Simulation summary

Q: What does DFT (PBE) give for In<sub>Zn</sub> (site 1 of 2) in 4H-ZnS [P6<sub>3</sub>mc] (x_In = 6.25%)?
A: The unit-cell edge length a is 3.881 angstrom, the length of lattice vector c is 12.75 angstrom, the avg. dopant–NN distance (4 neighbors) is 2.597 angstrom and the per-atom volume change ΔV/V<sub>0</sub> is 3.037 %.

Task: estimate the DFT (PBE) result for ferroelectric LiNbO3 [R3c].
Answer: mean atomic volume 10.9 Å³/atom
In experiments on it, the volume is 10.61 Å³/atom (293 K, diffraction).

Q: What does DFT (PBE) give for YScSi<sub>2</sub>O<sub>7</sub> [C2]?
A: The density ρ is 3.662 g cm⁻³, the mean distance to the closest neighbouring atom is 1.739 angstrom, the unit-cell edge length a is 6.748 angstrom, the b is 8.768 angstrom, the length of lattice vector c is 4.731 angstrom and the β angle of the conventional unit cell is 101.9 deg.

Q: What does PET-OMat-S (machine-learned potential) give for Ni<sub>Se</sub> (q = 0) in NiSe<sub>2</sub> [Pa-3] (Ni-rich case, periodic cell with 24 atoms)?
A: The E<sub>f</sub> is 0.85 eV.

Task: estimate the DFT (LDA) result for vacancy-ordered double perovskite Cs2PtCl6 [Fm-3m].
Answer: mean atomic volume 26.7 Å³/atom
In the lab, it shows a volume of 29.35 Å³/atom (diffraction).

Task: estimate the PBE+D3(BJ) result for a sheet of BiSbSTe2 [R3m] (1 layer).
Answer: calculated direct gap E<sub>g</sub>,dir 1.139 eV

Q: What does DFT (PBE) give for ordered PbTe<sub>0.25</sub>Se<sub>0.75</sub> [Pm-3m]?
A: The excess enthalpy over a mechanical mixture of Fm-3m PbSe and Fm-3m PbTe is 26.19 meV/atom.

Task: estimate the MACE-MPA-0 (machine-learned potential) result for La<sub>2</sub>NiS<sub>4</sub>(100) [I4/mmm] (film thickness 9.4 Å).
Answer: surface energy γ 0.34 J/m²

Task: estimate the hybrid DFT (HSE06) result for hexagonal LaCl<sub>3</sub>(0001) [P6<sub>3</sub>/m] (film thickness 8.8 Å).
Answer: calculated direct gap E<sub>g</sub>,dir 5.831 eV
When bulk LaCl3 (P63/m) is measured, the band gap is 7.0 eV.

Q: What does DFT (LDA) give for ReWS3Se [P3m1]?
A: The highest spin magnetic moment among all atomic sites is 0.000 μ_B.

Task: estimate the optB88-vdW result for a sheet of BiSb<sub>3</sub>Se<sub>2</sub>Te<sub>4</sub> [Cm] (layer count 2).
Answer: CBM depth below vacuum 4.41 eV

Task: estimate the PET-OMat-S (machine-learned potential) result for the (11-20) surface of GaAl2As3 [P3m1] (10.0 Å film).
Answer: surface energy γ 0.66 J/m²

Q: What does r2SCAN+rVV10 give for the (001) surface of Co3B [Pnma] (4.3 Å film)?
A: The density of states N(E) averaged over approximately E<sub>F</sub> ± 0.2 eV is 0.704 states/eV per atom, the electron spin polarization in an energy window around E<sub>F</sub> is -60.92 % and the highest spin magnetic moment among all atomic sites is 1.817 μ_B.

Q: What does DFT (PBEsol) give for a (110) film of Ni2AuSn (about 9 Å thick)?
A: The work function φ is 4.86 eV.

Task: estimate the PBE+D3(BJ) result for PbFCl-type BaFI(100) (film thickness 4.6 Å) (remark: doubtful: it includes the strain energy of another functional's geometry).
Answer: surface energy γ 0.32 J/m²

Task: estimate the DFT (LDA) result for CoNi<sub>2</sub>Si<sub>6</sub>(10-10) [P-3m1] (film thickness 9.8 Å) (remark: doubtful: it includes the strain energy of another functional's geometry).
Answer: surface energy γ 1.97 J/m²

Task: estimate the DFT (PBE) result for Te<sub>Se</sub> in HfSSe [P-6m2] (site fraction 1/8) (remark: doubtful: the average over energy may be far from the value at the Fermi level itself, and can even change the other way).
Answer: density of states N(E) averaged over approximately E<sub>F</sub> ± 0.4 eV 0.279 states/eV per atom

Task: estimate the DFT (PBEsol) result for CoAgCu<sub>3</sub>(010) [Imm2] (film thickness 3.6 Å).
Answer: mean distance to the closest neighbouring atom 2.477 angstrom, slab thickness between the outermost nuclei 2.616 angstrom and shortest nearest-neighbor distance 2.440 angstrom

Task: estimate the DFT (PBE) result for ordered Ga<sub>0.5</sub>Al<sub>0.5</sub>Sb [P3m1].
Answer: calculated largest energy gap near the Fermi level 0.430 eV and calculated gap between the highest occupied and lowest unoccupied levels 0.430 eV

Q: What does DFT (PBEsol) give for ordered Sn<sub>0.5</sub>Si<sub>0.5</sub>O<sub>2</sub> [C222<sub>1</sub>] (remark: doubtful)?
A: The directionally averaged hole effective mass (harmonic mean) is 3.836 m_0.

Q: What does DFT (PBE) give for a (100) film of PtSi (~11 Å thick, outermost Si replaced by Ge)?
A: The work function φ is 4.62 eV.

Q: What does PET-OMat-S (machine-learned potential) give for PdPt<sub>3</sub>GeSi<sub>3</sub> [Pm]?
A: The formation energy per atom is -0.59 eV atom⁻¹.

Q: What does GFN1-xTB (tight binding) give for a sheet of NbWS<sub>4</sub>?
A: The density of states N(E) averaged over approximately E<sub>F</sub> ± 0.4 eV is 0.566 states/eV per atom and the average two-dimensional elastic modulus E<sub>2D</sub> is 72.18 N/m.

Q: What does HSE06@PBE give for a sheet of CdBiO2Cl [P21/m] (2 layers)?
A: The CBM depth below vacuum is 3.87 eV.

Task: estimate the MACE-MPA-0 (machine-learned potential) result for monoclinic CoGe(100) (film thickness 11.3 Å).
Answer: surface energy γ 1.71 J/m²

Q: What does PBEsol+D3(BJ) give for a (010)-oriented surface of sinoite (Si<sub>2</sub>N<sub>2</sub>O) (film thickness 5.5 Å) (remark: doubtful: it includes the strain energy of another functional's geometry)?
A: The surface energy γ is 2.54 J/m².

Q: What does LAK give for ScAlO<sub>3</sub> [R3c]?
A: The electron band mass is 3.25 m_0.

Q: What does DFT (PBEsol) give for Ga<sub>4</sub>AsN<sub>3</sub> [P-43m]?
A: The Voigt–Reuss–Hill shear modulus is 72.84 GPa, the Hill Young's modulus E<sub>H</sub> is 185.5 GPa and the excess enthalpy over a mechanical mixture of F-43m GaAs and F-43m GaN is 290.8 meV/atom.

Task: estimate the MACE-MPA-0 (machine-learned potential) result for LaY5Nb2O14 [C2/m].
Answer: Voigt–Reuss–Hill shear modulus 69.59 GPa, Hill Young's modulus E<sub>H</sub> 177.7 GPa, max. Γ phonon freq. (computed cell) 841.8 cm^-1, Hill-averaged Poisson ratio 0.277, longitudinal wave speed c<sub>L</sub> in a polycrystal 6.440 km s⁻¹ and transverse wave speed c<sub>T</sub> in a polycrystalline solid 3.576 km s⁻¹

Task: estimate the DFT (PBEsol) result for the (110) surface of NbVO4 [I41md] (9.4 Å film).
Answer: net spin moment 0.33 μB per atom

Q: What does DFT (LDA) give for V<sub>Ga</sub> (q = 0) (6-fold site) in GaAlO<sub>3</sub> [R3] (40 atoms per supercell, pure elements as reference) (remark: doubtful: it includes the strain energy of another functional's geometry)?
A: The E<sub>f</sub> is 9.79 eV.

Task: estimate the LDA (VWN) result for Si2CGe [P3m1].
Answer: density of states N(E) averaged over approximately E<sub>F</sub> ± 0.4 eV 0.160 states/eV per atom